DFT results

* O5SnW [C2], +2% uniaxial strain along [010]: r²SCAN reciprocal of the direction-averaged inverse hole effective mass 3.135 mₑ, strain-induced change in total energy 2.002 meV atom⁻¹, uniaxial stress σ (positive in tension) 2.952 GPa
* C10H4F2O2S [Pnma]: rVV10 incompressibility 15 GPa
* MgO6Sc2Sn [P-6m2]: optPBE-vdW formation enthalpy -2.86 eV/atom
* O3SSn [P2_1/m]: SevenNet-0 (machine-learned potential) (remark: doubtful: the cell is unstable against strain in DFT) Hill shear modulus 7.77 GPa, E_Hill 20.11 GPa, νH 0.293, speed of sound (longitudinal, polycrystalline) 2.570 km/s, S-wave velocity of the polycrystalline material 1.390 km/s, Debye temperature ΘD from the average sound velocity 181.8 K
* F6HfV [I4/mmm]: r²SCAN theoretical density 4.287 g cm⁻³, avg. NN distance rNN 1.998 angstrom, a-axis lattice constant 5.731 angstrom, lattice parameter c 8.102 angstrom, average nearest-neighbor distance at the 6-coordinate Hf site 1.989 angstrom
* C2H6Zn [P2_1/c], at 1 GPa: HSE06+D3(BJ) electron effective mass m* 1.63 mₑ
* CuNi2Sc3 [P-3m1], -1.6% biaxial strain in the (0001) plane: r²SCAN mean atomic volume 15.7 Å³/atom
* Ca2Cl6Pb [P-31m]: r2SCAN+D3(BJ) computed bandgap 4.45 eV
* Ga2Te5 [I4/m], +1% uniaxial strain along [100]: HSE06 computed lowest direct bandgap 1.715 eV; vs experiment: Ga2Te5 (I4/m): smallest direct gap 1.36 eV (film, optical absorption corrected for scattering)
* Hf4CdC3 [P63/mmc]: PET-OMAD-S (machine-learned potential) incompressibility 143 GPa
* Ag3C [P6_322]: GGA-PBEsol mean atomic volume 14.9 Å³/atom
* Ge5Pb2SeTe6 [R3m]: BEEF-vdW (remark: doubtful: it includes the strain energy of another functional's geometry) formation enthalpy -0.14 eV/atom
* BaO6SbV [P312]: LDA computed lowest direct bandgap 1.574 eV
* CaMnO2 [P4/mmm], spins parallel: optPBE-vdW mean atomic volume 12.2 Å³/atom
* 1T-Se2V [P-3m1], at 0.5 GPa: MS-PBEl magnetization M 0.36 Bohr magnetons per atom
* Br2I2OW [P-1], P-1 order with 71% unlike pairs: rev-vdW-DF2 (remark: doubtful: the gap is so narrow that the bands may be inverted) reciprocal of the direction-averaged inverse hole effective mass 0.339 mₑ
* BiCdSc [P4/nmm]: r²SCAN electronic density of states near the Fermi level (within about 0.2 eV) 0.411 states/eV per atom
* AgBi2CuO4 [P-6m2]: GGA-PBEsol reciprocal of the direction-averaged inverse hole effective mass 1.588 mₑ, Hill shear modulus 18.25 GPa, E_Hill 51.70 GPa, elastic tensor component C11 130.2 GPa, elastic tensor component C12 67.70 GPa
* Sc7V2Te2 [Imm2]: PET-OMat-S (machine-learned potential) incompressibility 62 GPa
* Pt2S4Se2W [P3m1]: r2SCAN+rVV10 computed bandgap 0.00 eV
* Ca3Y3As2PS3 [Cm]: r2SCAN+D3(BJ) computed lowest direct bandgap 1.413 eV
* AuPTe [Cm], -1.2% uniaxial strain along [010]: GGA-PBEsol (remark: doubtful) average Fermi velocity 6.817 10⁵ m/s
* NiPdSe4Sr2 [C2/m]: HSE06 computed bandgap 1.00 eV
* AuInSe3Zn [Cm], P1 order with 57% unlike pairs: r²SCAN (remark: doubtful: it includes the strain energy of another functional's geometry) relative energy vs. Cm ordering -18.67 meV atom⁻¹